Simulation summary

full-Heusler LiIrGa2
functional: r²SCAN
electronic density of states near the Fermi level (within about 0.2 eV): 0.355 states/eV per atom
⟨vF⟩: 8.715 10⁵ m/s

PbSiP2 (P3m1, no. 156), at 2 GPa
functional: PBE+D3(BJ)
unit-cell edge length a: 3.678 Å
c lattice constant: 8.213 Å
density ρ: 5.130 g/cm³
mean NN distance: 2.333 Å
shortest P–neighbor distance in the first coordination shell: 2.197 Å
d_max from P to its first coordination shell: 2.323 Å

FeCu (R-3m, no. 166)
functional: PET-OMat-S (machine-learned potential)
lowest optical phonon frequency at Γ (imaginary shown as negative): 119.8 cm-1

Ti2CN (P4/mmm, no. 123)
functional: r²SCAN+SOC
remark: doubtful: it includes the strain energy of another functional's geometry
formation energy: -1.54 eV atom⁻¹

cubic BaZrO3 (Pm-3m)
functional: PBEsol
electron band mass: 0.47 m_0

YAl3O6 (C2/m, no. 12)
functional: MACE-MPA-0 (machine-learned potential)
mean atomic volume: 11.7 A^3/atom

Pt3ZnO4 (Pm-3n, no. 223)
functional: PBE
density ρ: 12.20 g/cm³
mean NN distance: 2.106 Å
unit-cell edge length a: 5.794 Å
⟨d⟩ from the Pt site to its 4 NNs: 2.049 Å

Fe2Co7Ni (P3m1)
functional: MEAM (force field)
bulk modulus B0: 204 GPa

SnMoSe4 (P-6m2)
functional: rVV10
formation energy: -0.22 eV atom⁻¹

willemite-II trisilicon tetranitride (I-43d, no. 220)
functional: PBEsol
mean atomic volume: 9.6 A^3/atom
measured: Si3N4 (P63/m): volume = 10.40 Å³/atom (295 K, diffraction)

Ti2NbMoAl12 (P4/mmm)
functional: PET-OMat-S (machine-learned potential)
remark: without LO-TO splitting
maximum zone-center phonon frequency (no LO-TO splitting): 360 cm-1

MnO2 (P42nm), +2% biaxial strain in the (001) plane
functional: PBE
remark: doubtful
harmonic average of the effective mass of holes over crystal directions: 2.220 m_0
strain-induced change in total energy: 7.856 meV per atom

ScInN2 (R-3m, no. 166)
functional: PBEsol
elastic stiffness constant C33: 357.7 GPa
elastic stiffness constant C44: 86.11 GPa
Voigt-Reuss-Hill Poisson ratio ν_VRH: 0.261
speed of sound (longitudinal, polycrystalline): 7.225 km/s
speed of sound (shear waves, polycrystal): 4.111 km/s
elastic Debye temperature θD: 594.4 K

Pb2SnSe2Te (I4mm), -2.25% uniaxial strain along [100], other dimensions held
functional: PBE
strain-induced change in total energy: 3.854 meV per atom
uniaxial normal stress (compression negative): -1.773 GPa

Ca3BiTaO7 (I4mm, no. 107), at 1 GPa
functional: PBE+D3(BJ)
unit-cell edge length a: 3.854 Å
c lattice constant: 25.50 Å
density ρ: 5.454 g/cm³
mean NN distance: 2.099 Å
shortest Ta–neighbor distance in the first coordination shell: 1.924 Å
d_max from Ta to its first coordination shell: 2.074 Å

TiO2 (P3121), +0.5% uniaxial strain along [0001]
functional: GFN1-xTB (tight binding)
harmonic average of the effective mass of holes over crystal directions: 2.625 m_0
strain-induced change in total energy: 0.060 meV per atom
uniaxial normal stress (compression negative): 0.213 GPa
measured: unstrained TiO2 (anatase, I41/amd): hole mass = 0.8 m_e (298 K)

Ag3Cu3N2 (P-4m2, no. 115), -1.5% uniaxial strain along [110]
functional: PBE
unit-cell edge length a: 4.086 Å
c lattice constant: 8.167 Å
density ρ: 6.607 g/cm³
mean NN distance: 2.007 Å
shortest Cu–neighbor distance in the first coordination shell: 1.899 Å
d_max from Cu to its first coordination shell: 2.043 Å

Pb2ZrSnO6 (Cm, no. 8), +1.2% biaxial strain in the (001) plane
functional: PBEsol
strain-induced change in total energy: 2.787 meV per atom
average in-plane stress (tensile positive): 2.809 GPa

PbZnSiSe4 (I-4, no. 82)
functional: HSE06@PBE
computed electronic band gap: 1.60 eV

Al4TeSe2S (P3m1, no. 156)
functional: GW (G₀W₀@PBE)
computed electronic band gap: 1.44 eV

NaNbS3 (R3c, no. 161)
functional: PBEsol
formation energy: -0.93 eV atom⁻¹

Ir2ClBr5 (Amm2, no. 38)
functional: PBE
harmonic average of the effective mass of holes over crystal directions: 2.814 m_0

InAlPSb (P3m1, no. 156)
functional: PBE+D3(BJ)
mean atomic volume: 27.1 A^3/atom

Mn2PBr (R3m, no. 160), at 2 GPa
functional: PBE
remark: not the ground state
unit-cell edge length a: 3.490 Å
c lattice constant: 22.77 Å
density ρ: 4.577 g/cm³
mean NN distance: 2.349 Å
shortest P–neighbor distance in the first coordination shell: 2.261 Å
d_max from P to its first coordination shell: 2.283 Å